## Sc5Si2Bi2 (Cmce)
DFT (r2SCAN) results
44 component of the elastic stiffness tensor in Voigt notation: 33.1 GPa
55 component of the elastic stiffness tensor in Voigt notation: 53.5 GPa
66 component of the elastic stiffness tensor in Voigt notation: 34.6 GPa

## As2TeSe2 (R3m)
r²SCAN+rVV10 results
11 component of the elastic stiffness tensor in Voigt notation: 103 GPa
12 component of the elastic stiffness tensor in Voigt notation: 33.8 GPa
13 component of the elastic stiffness tensor in Voigt notation: 20.5 GPa
33 component of the elastic stiffness tensor in Voigt notation: 41.2 GPa
44 component of the elastic stiffness tensor in Voigt notation: 17.1 GPa
14 component of the elastic stiffness tensor in Voigt notation: -8.7 GPa

## ZnBaSe2 (P42/m)
r²SCAN+rVV10 results
16 component of the elastic stiffness tensor in Voigt notation: -1.2 GPa

## C15 Al2Ca (Fd-3m)
DFT (r2SCAN) results
11 component of the elastic stiffness tensor in Voigt notation: 123 GPa
12 component of the elastic stiffness tensor in Voigt notation: 29.7 GPa
44 component of the elastic stiffness tensor in Voigt notation: 44.6 GPa
measured: C11 97 GPa

## Al2Au2La (I4/mmm)
DFT (r2SCAN) results
11 component of the elastic stiffness tensor in Voigt notation: 159 GPa
12 component of the elastic stiffness tensor in Voigt notation: 62.5 GPa
13 component of the elastic stiffness tensor in Voigt notation: 86.4 GPa
33 component of the elastic stiffness tensor in Voigt notation: 127 GPa
44 component of the elastic stiffness tensor in Voigt notation: 50.6 GPa
66 component of the elastic stiffness tensor in Voigt notation: 25.8 GPa

## CrWY2Si2C (Cm)
DFT (r2SCAN) results
44 component of the elastic stiffness tensor in Voigt notation: 116 GPa
55 component of the elastic stiffness tensor in Voigt notation: 85.9 GPa
66 component of the elastic stiffness tensor in Voigt notation: 87.4 GPa
15 component of the elastic stiffness tensor in Voigt notation: 30.3 GPa
25 component of the elastic stiffness tensor in Voigt notation: -1.3 GPa
35 component of the elastic stiffness tensor in Voigt notation: -3.0 GPa

## NiFeP2O8 (R3)
r²SCAN+U results
15 component of the elastic stiffness tensor in Voigt notation: 0.8 GPa

## C12H13N3O4 (Cc)
r²SCAN+rVV10 results
11 component of the elastic stiffness tensor in Voigt notation: 23.7 GPa
12 component of the elastic stiffness tensor in Voigt notation: 5.9 GPa
13 component of the elastic stiffness tensor in Voigt notation: 2.6 GPa
22 component of the elastic stiffness tensor in Voigt notation: 46.8 GPa
23 component of the elastic stiffness tensor in Voigt notation: 24.3 GPa
33 component of the elastic stiffness tensor in Voigt notation: 26.0 GPa

## Co4Zr5 (C2/m)
DFT (r2SCAN) results
11 component of the elastic stiffness tensor in Voigt notation: 139 GPa
12 component of the elastic stiffness tensor in Voigt notation: 114 GPa
13 component of the elastic stiffness tensor in Voigt notation: 120 GPa
22 component of the elastic stiffness tensor in Voigt notation: 151 GPa
23 component of the elastic stiffness tensor in Voigt notation: 125 GPa
33 component of the elastic stiffness tensor in Voigt notation: 163 GPa

## ULi3S4 (I4/mmm)
DFT (r2SCAN) results
11 component of the elastic stiffness tensor in Voigt notation: 141 GPa
12 component of the elastic stiffness tensor in Voigt notation: 27.4 GPa
13 component of the elastic stiffness tensor in Voigt notation: 22.1 GPa
33 component of the elastic stiffness tensor in Voigt notation: 75.5 GPa
44 component of the elastic stiffness tensor in Voigt notation: 29.8 GPa
66 component of the elastic stiffness tensor in Voigt notation: 29.2 GPa

## ordered LaGe0.5Si1.5 (Imm2)
DFT (r2SCAN) results
44 component of the elastic stiffness tensor in Voigt notation: 30.8 GPa
55 component of the elastic stiffness tensor in Voigt notation: 41.9 GPa
66 component of the elastic stiffness tensor in Voigt notation: 39.7 GPa

## ZnAuY3 (Cmcm)
DFT (r2SCAN) results
44 component of the elastic stiffness tensor in Voigt notation: 39.3 GPa
55 component of the elastic stiffness tensor in Voigt notation: 30.7 GPa
66 component of the elastic stiffness tensor in Voigt notation: 39.2 GPa

## Bi2SrS4 (Pnma)
r²SCAN+rVV10 results
11 component of the elastic stiffness tensor in Voigt notation: 47.8 GPa
12 component of the elastic stiffness tensor in Voigt notation: 29.6 GPa
13 component of the elastic stiffness tensor in Voigt notation: 29.3 GPa
22 component of the elastic stiffness tensor in Voigt notation: 109 GPa
23 component of the elastic stiffness tensor in Voigt notation: 47.4 GPa
33 component of the elastic stiffness tensor in Voigt notation: 108 GPa

## SrMo3B4O12 (P1)
r²SCAN+U results
45 component of the elastic stiffness tensor in Voigt notation: 13.5 GPa
46 component of the elastic stiffness tensor in Voigt notation: -1.5 GPa
56 component of the elastic stiffness tensor in Voigt notation: -4.8 GPa

## Ge(SO4)2 (C2/m)
r²SCAN+rVV10 results
46 component of the elastic stiffness tensor in Voigt notation: -2.3 GPa

## Li2O (Fm-3m)
DFT (r2SCAN) results
11 component of the elastic stiffness tensor in Voigt notation: 219 GPa
12 component of the elastic stiffness tensor in Voigt notation: 21.3 GPa
44 component of the elastic stiffness tensor in Voigt notation: 63.7 GPa
measured: C11 202 GPa (300 K, inelastic neutron scattering), C12 25 GPa, C44 59 GPa (300 K, inelastic neutron scattering)